## PdNiSi₂ (space group Pmn2₁)
PET-OMat-S (machine-learned potential) results
atomic volume: 13.6 A^3/atom

## PtCu2 (space group P-3m1)
MACE-MPA-0 (machine-learned potential) results
atomic volume: 13.5 A^3/atom

## Cd₃HgSTeSe₂ (space group Cm)
Stillinger-Weber (force field) results
atomic volume: 28.5 A^3/atom

## TaW (space group Cmmm)
MACE-MPA-0 (machine-learned potential) results
atomic volume: 17.0 A^3/atom

## Mn₃Au₃Sn₂ (space group Amm2)
PBE results
atomic volume: 18.4 A^3/atom

## BaSrZr₂O₆ (space group P4/mmm)
LDA results
atomic volume: 14.1 A^3/atom

## Bi₂As₂SeTe₅ (space group P2/m)
PET-OMAD-S+D3(BJ) (machine-learned potential) results
atomic volume: 27.7 A^3/atom

## Hf₂TiC₃ (space group P3̄m1)
PBE results
atomic volume: 11.8 A^3/atom

## ordered Cd₀.₅Zn₀.₅O (space group Pmc2₁)
PBEsol results
atomic volume: 13.9 A^3/atom

## Bh CoPt
PBEsol results
atomic volume: 13.1 A^3/atom
lab value: CoPt (P4/mmm): volume 13.34 Å³/atom (diffraction)

## Cd5S3Se2 (space group R-3m)
PBE results
atomic volume: 22.0 A^3/atom

## ordered Hf₀.₅Zr₀.₅Cl₄ (space group P2)
PBE+D3(BJ) results
remark: doubtful
atomic volume: 27.4 A^3/atom